| crystal | symmetry | measured | theory | E_f [eV atom⁻¹] |
|---|---|---|---|---|
| SmAlO3 | Pnma | formation enthalpy = -1790 kJ/mol (perovskite, 298 K) | DFT (PBE) | -3.25 |
| Heusler Co2TiSn | Fm-3m | formation enthalpy = -154 kJ/mol (powder, 298 K, high-temperature direct synthesis calorimetry) | HSE06, corrected for spin-orbit coupling | -0.42 |